DFT results

r2SCAN+U predicts that a (001) slab of tetragonal VGaMgO4 (P4122, tetragonal) (remark: may be polar) has a surface energy per unit area of 1.54 J/m2.

r²SCAN predicts that tetragonal MgBa2Ge2O7 (P-421m, tetragonal) has a hydrogenic donor binding energy of 120.0 meV, a hydrogenic donor radius of 7.5 angstrom and a static dielectric constant for point-charge screening of 8.5.

r²SCAN predicts that the N interstitial (N_i) in pseudowollastonite-type SrSiO3 (remark: with the framework broken) has an interstitial nitrogen binding energy of -3.88 eV.

r2SCAN+rVV10 gives orthorhombic SnCoLu (Pnma, orthorhombic) a mass density of 10.00 g cm⁻³, an energy above the convex hull of competing phases of 6 meV per atom, an atomisation energy per atom of 4.82 eV atom⁻¹ and a density of states at the Fermi level of 0.61 per eV per atom.

r2SCAN+rVV10 predicts that La4Mg3Sn (R-3m) has a calculated electronic band gap of 0.00 eV.

r²SCAN predicts that the (010) surface of Hf2AlSi2 (Immm) has a surface energy per unit area of 1.51 J/m2.

PET-MAD, by classical dynamics at 300 K gives orthorhombic PtZr (Cmcm, orthorhombic) (temperature: 1200) a linear thermal expansion coefficient at 300 K from molecular dynamics with a universal interatomic potential of 8.9 ppm/K.

r²SCAN gives TiRh2Be (Fm-3m) a root-mean-square Fermi speed ⟨v_F²⟩^(1/2) of 5.52 10⁵ m/s, an intraband plasma frequency for a-axis polarisation of 2.21 eV, a plasma energy along the b direction of 2.21 eV and a plasma frequency along the c axis of 2.21 eV.

r²SCAN predicts that HgCdTe2 (R3m) has a modulus of rigidity of 14 GPa and a modulus of elasticity of 37 GPa.

HSE predicts that monoclinic HgTl2Br8 (C2/m, monoclinic) has a calculated smallest valence-to-conduction band separation at the same k-point of 1.88 eV and a bandgap calculated with spin–orbit coupling (SOC) of 1.76 eV.

r²SCAN predicts that Ca7GaIr16O48 (Cm) has a calculated electronic band gap of 0.33 eV.

r2SCAN+rVV10 gives a (010) slab of monoclinic CuPb15S48 (Cm, monoclinic) (remark: perhaps lowered by a distortion) a surface energy per unit area of 0.61 J/m2.

r²SCAN gives cubic SrN2O6 (Pa-3, cubic) an average volume per atom of 13.0 Å³/atom. Experimentally, SrN2O6 (Pa-3) has a volume of 13.29 Å³/atom (173 K, diffraction).

r²SCAN predicts that the Zn interstitial (Zn_i) in monoclinic AuSr2Ge2 (C2/m, monoclinic) (remark: with one Au atom pushed out of its site, with the framework broken) has an interstitial zinc binding energy of -0.93 eV.

r²SCAN predicts that orthorhombic InScTe3 (Cmc21, orthorhombic) has a lowest energy change on exchanging the positions of two dissimilar atoms of 1.00 eV.

RPBE predicts that a (001) slab of tetragonal AuMn7N2 (P4/mmm, tetragonal) has a RPBE adsorption energy of H of -0.07 eV, a RPBE adsorption energy of N of -0.64 eV and a RPBE adsorption energy of H relative to that of N of 0.56 eV.